DFT results

| Crystal | Space group | System | measured | Functional | Remark | Result |
|---|---|---|---|---|---|---|
| NdCuAg | C2/m | - | - | DFT (r2SCAN) | - | B0 77 GPa |
| HfTaSe4 | C2/m | - | - | vdW-DF-cx | - | magnetic moment 0.00 μB per atom |
| Co7Ni3 | Amm2 | - | - | DFT (r2SCAN) | - | E_form 0.00 eV atom⁻¹ |
| Li2Mo3S4 | P1 | - | - | DFT (r2SCAN) | - | volume 16.5 Å^3/atom |
| BaYb2CoO5 | Pnma | - | volume 13.40 Å³/atom (diffraction) | r2SCAN+U | - | volume 13.4 Å^3/atom |
| CsMgCl3 | P63/mmc | - | - | r2SCAN+rVV10 | - | volume 27.4 Å^3/atom |
| Bi4As2Se3 | P-3m1 | Cd on Bi's site | - | the study of a defect (r2SCAN+rVV10, against HSE06's band edges) | - | E_form (mid-gap Fermi level, growth conditions favoring the defect) 0.62 eV; mid-gap defect formation energy minimised over sites and allowed chemical potentials 0.62 eV |
| Bi15SbO24 | P1 | - | - | r2SCANh | - | calculated bandgap 3.22 eV |
| K2ZnO2 | Ibam | - | - | hybrid DFT (HSE06) | - | calculated minimum direct band gap 3.71 eV |
| Hf3BN2 | Cmcm | - | - | DFT (r2SCAN) | - | B0 250 GPa |
| PbSn3Te4 | Pm-3m | - | - | r2SCAN+rVV10 | - | magnetic moment 0.00 μB per atom |
| Ca3Ga2Sn2 | Immm | - | - | the RPA on formation and cohesion (on r2SCAN's orbitals) | from white Sn | formation energy in the random phase approximation -0.62 eV atom⁻¹ |
| Sc3Se2S | Immm | - | - | DFT (r2SCAN) | - | elongation of the crystal's equilibrium form 1.01; degree of flatness of the equilibrium particle shape 1.03; Wulff area fraction of the main facet family 66 %; area-averaged γ of the equilibrium crystal shape (ECS) 0.51 J/m²; formation energy of a 5 nm nanoparticle -1.817 eV atom⁻¹; sphericity (Wulff construction) 0.81 |
| SrZrP2 | R-3m | (10-14) surface | - | the study of adsorption in HSE06 (starting from r2SCAN's structures) | - | HSE06 adsorption energy of CO -0.63 eV |
| Zr8Ge7OsO32 | I-4 | - | - | DFT (r2SCAN) | - | E_form -2.70 eV atom⁻¹ |
| Mn3Pd7 | C2/m | - | - | revTPSS | - | ρ 10.52 g cm⁻³; DOS(EF) 0.62 per eV per atom |
| Sr8MgMn15Sb16 | Cm | - | - | r2SCAN+rVV10 | - | volume 27.9 Å^3/atom |
| Ag2HgGeSe2S2 | C2 | - | - | r2SCAN+rVV10 | - | ρ 6.15 g cm⁻³; ΔE vs. competing phases 21 meV/atom; atomization energy per atom 3.09 eV atom⁻¹ |
| Zr10Al3Sb3 | P-62m | - | - | DFT (PBEsol) | - | B0 116 GPa |
| Pd2BiTe | P-6m2 | (11-20) surface | - | r2SCAN+rVV10 | - | work function Φ 4.66 eV |
| Li5AlSi2O8 | C2 | - | - | DFT (r2SCAN) | - | E_form -2.78 eV atom⁻¹ |
| TcCo2Ga4(01-15) surface | R-3m | - | - | DFT (r2SCAN) | - | ΔE_ads of undissociated CH4 at the r²SCAN level -0.09 eV |
| α-Zn3V2O8 | - | - | density 5000 kg/m³ | DFT (r2SCAN) | - | ρ 4.91 g cm⁻³; ΔE vs. competing phases 0 meV/atom; atomization energy per atom 4.96 eV atom⁻¹ |
| RuCuGa2 | Cmme | - | - | DFT (r2SCAN) | - | magnetic moment 0.00 μB per atom |
| TaNiB | Cmcm | (150) surface, no spin | - | r2SCAN+rVV10 | - | surface energy γ 3.47 J/m² |
| Sc5NbN6 | C2/m | neutral vacant nitrogen site (Va_N), N-rich growth conditions | - | DFT (r2SCAN) | - | formation energy 4.14 eV |
| Bi4Ge5IrO18 | Pm | - | - | DFT (r2SCAN) | - | G 34 GPa; modulus of elasticity 83 GPa |
| Dy3NTe3 | P21/c | - | - | r2SCAN+rVV10 | - | average electron effective mass 1.09 m0 |
| Bi2MgTiO6 | R3 | - | - | derived from HSE06, and from the study of self-trapping (r2SCAN, with the carrier's self-interaction removed), with any spin-orbit correction | - | calculated electron polaron level relative to the valence band maximum, with any spin-orbit correction to Eg 2.52 eV |
| C49 TiSi2(010) surface | Cmcm | - | TiSi2 (Fddd): work function 3.95 eV | DFT (r2SCAN) | - | work function Φ 4.18 eV |
| Sc2Nb3Ge3 | Amm2 | - | - | DFT (r2SCAN) | - | calculated bandgap 0.00 eV |
| Ga32O47Se | C2 | - | - | B3LYP | - | calculated Eg (with SOC) 3.33 eV; ρ 6.27 g cm⁻³; ΔE vs. competing phases 110 meV/atom |